* MgNb2S4 (space group Pnnm), (001) surface, 5.0 Å film: LDA (remark: doubtful: it includes the strain energy of another functional's geometry) surface energy 1.66 J/m²
* hexagonal RuCoNi$_{2}$ (space group P$\bar{6}$m2): GGA-PBEsol bulk modulus B 253 GPa
* monoclinic Y$_{2}$AuP$_{2}$O (space group C2/m), (110) surface plane, 3.8 Å thick film: r²SCAN calculated smallest direct gap 1.094 eV
* tetragonal BaAuAl$_{6}$ (space group P4/mmm), neutral vacancy on the aluminum sublattice (9-fold site), relative to the pure elements, supercell of 32 atoms: HSE06 (remark: doubtful: it includes the strain energy of another functional's geometry) defect formation energy 1.62 eV
* tetragonal Mn$_{2}$Co$_{4}$Au$_{2}$N (space group I4/mmm): optB88-vdW magnetic moment per atom 1.15 μ_B/atom
* tetragonal WMn$_{2}$Si (space group P4/mmm), neutral manganese antisite on the silicon site, 32 atoms per supercell: GGA-PBEsol (remark: doubtful: the moment doesn't fit the electron count, so bands are partly filled on this k-mesh) total spin magnetic moment of the cell 1.674 μ_B, max. atomic spin moment m$_{s}$ 1.879 μ_B
* rhombohedral La$_{2}$Rh$_{3}$Hg (space group R$\bar{3}$m): HSE06 formation energy -0.70 eV per atom
* MgAs2 (space group I4122), Li substituting for Mg, 1 in 16: MACE-MPA-0 (machine-learned potential) substitutional energy -0.12 eV
* trigonal Pb$_{3}$P$_{2}$Se$_{6}$ (space group P$\bar{3}$): PET-OMAD-S (machine-learned potential) c$_{44}$ 17.56 GPa, highest Γ-point phonon frequency of the simulation cell 355.9 cm^-1, ν$_{VRH}$ 0.376, longitudinal wave velocity of the polycrystalline aggregate 2.719 km s⁻¹, polycrystalline transverse sound velocity 1.214 km s⁻¹, θ$_{D}$ from elastic constants 134.8 K
* monoclinic HfSe$_{3}$ (hafnium triselenide) (space group P2$_{1}$/m), isolated sheet, 3-layer: LDA calculated smallest direct gap 0.475 eV
* tetragonal RuIrCo (space group I4mm), substitutional palladium on the ruthenium site, sublattice concentration 1/9: r²SCAN substitutional energy 0.25 eV
* orthorhombic Sc$_{4}$CSeS$_{2}$ (space group Cmmm): r²SCAN calculated VBM–CBM gap 0.00 eV
* orthorhombic IrNiRhAl$_{4}$ (space group Amm2): GGA-PBEsol electronic DOS in a window of about ±0.4 eV centered on the Fermi energy 0.394 states/eV per atom
* γ-TaNO, (001) surface plane, 12.8 Å thick film: PBE0@PBE calculated VBM–CBM gap 3.67 eV; vs experimental value: bulk TaNO (C2/m): optical gap = 2.15 eV (roughly, at an unstated temperature)
* tetragonal Mg$_{4}$CuZn (space group I422), (100) surface plane, 13.1 Å thick film: HSE06 electronic DOS in a window of about ±0.2 eV centered on the Fermi energy 0.353 states/eV per atom
* Sr4Ca3Au2 (space group C2/m), (010) surface, 6.2 Å film: r2SCAN+D4 work function 2.67 eV
* Cu2PS4 (space group I-42m): PBEsol+D3(BJ) calculated VBM–CBM gap 0.00 eV
* orthorhombic Hf$_{2}$Ga$_{2}$Al (space group Fdd2): PET-OMAD-S (machine-learned potential) (remark: without LO-TO splitting) top zone-centre optical mode 351 cm^-1
* hexagonal PdGaO$_{2}$ (space group P6$_{3}$/mmc): SevenNet-0 (machine-learned potential) formation energy -1.23 eV per atom
* cubic BaIrP (space group P2$_{1}$3), substitutional carbon on the phosphorus site, sublattice concentration 1/16: HSEsol electronic DOS in a window of about ±0.4 eV centered on the Fermi energy 0.285 states/eV per atom
* orthorhombic VCoGe (space group Pnma), (100) surface plane, 8.9 Å thick film: GGA-PBEsol surface energy 2.30 J/m²
* trigonal Mg$_{3}$Zn$_{3}$Se$_{4}$Te$_{2}$ (space group P3m1), substitutional bismuth on the tellurium site (site 1 of 2), sublattice concentration 1/6: HSE06 (remark: doubtful: the cells may be in different spin or electronic states, so their differences needn't come from the stated change) calculated max. energy gap near E$_{F}$ 0.970 eV, total spin magnetic moment of the cell 0.000 μ_B, max. atomic spin moment m$_{s}$ 0.000 μ_B
* hexagonal CuIn (space group P6/mmm), (10$\bar{1}$0) surface plane, 10.7 Å thick film: r²SCAN (remark: doubtful) electronic DOS in a window of about ±0.2 eV centered on the Fermi energy 0.413 states/eV per atom
* orthorhombic Pt$_{5}$Zn$_{3}$ (space group Cmmm): HSE06 electronic DOS in a window of about ±0.4 eV centered on the Fermi energy 0.384 states/eV per atom, modulus of rigidity (Hill average) 73.80 GPa, Young's modulus (Voigt–Reuss–Hill average) 197.8 GPa, ν$_{VRH}$ 0.340